Computed values

Crystal  Space group  System  lab value  Method  Theoretical electronic band gap [eV]
AgFeS2  I-4, #82  -  AgFeS2 (I-42d): band gap 0.88 eV (nanostructure, optical measurements on nanowire ensembles)  r2SCAN  0.7
Ag2ZnSnSTe3  Cm, #8  -  -  PBE0  1.1
CSe2  P42/mnm, #136  relaxed from P41212  -  HSE06+D3  3.1
Zn2Pb2SSe3  P3m1  -  -  HSE06  1.5
Ga5N2P2As  Imm2, #44  +2% [010] uniaxial strain  -  PBEsol  0.4
In3GaP4  R-3m, #166  under an applied pressure of 6 GPa  In0.75Ga0.25P (P63mc): band gap 1.6 eV (nanostructure, 10 K, photoluminescence assigned to band-to-band emission)  HSE06  0.0
Tl3AsSe3  R3m, #160  +2.25% strain along [1-100], no Poisson relaxation  unstrained Tl3AsSe3 (R3m): band gap 1.3 eV  HSE06@PBE  1.0
C28H32ZnO9  C2  -  -  HSE06+D3  3.8
In3Al2PSb4  C2, #5  (001) in-plane biaxial strain of +3%, no out-of-plane cell relaxation  -  evGW@r2SCAN  0.7
CN2OSe2  P212121, #19  under an applied pressure of 4 GPa  -  HSE06+D3(BJ)  1.3
WHfTe4  Cm, #8  with the lattice vectors of WVTe4  -  r2SCAN+rVV10  0.0
MgAu2GeSe4  I-42m  -  -  LDA  0.0
Y3Co2In4  P-6, #174  -  -  r2SCAN  0.0
Heusler MnCo2Si  -  biaxial ε_∥ = +1.2%, (001) plane  unstrained MnCo2Si (full-Heusler, Fm-3m): band gap 0 eV (metallic, no gap)  PBEsol  0.0
CaScMn2Ge2  P-3m1, #164  ferromagnetic alignment  -  PBEsol  0.0
InLaAu2Zn2  C2/m  -  -  HSE06  0.0
ZnSiCl6  R-3  on the lattice of CdSiCl6  -  evGW0@r2SCAN  4.5
PdAl2  Fm-3m, #225  biaxial ε_∥ = -1.5%, (110) plane  -  HSE12s  0.0
BaZrS4  C2/c, #15  with the lattice vectors of BaTiS4  -  HSE06  2.7
Pd4In3Sn3  P3m1  -  -  LDA  0.0
UCu2P2O10  C2/m, #12  biaxial ε_∥ = +1%, (010) plane  -  HSE06  3.8
Al2SSe2  I41md  at 2 GPa  -  PBEsol+SOC  2.3
Ti3Mo2C2N3  R3m, #160  -  -  AM05  0.0
Ta2CN  I41/amd  -  -  revTPSS  0.0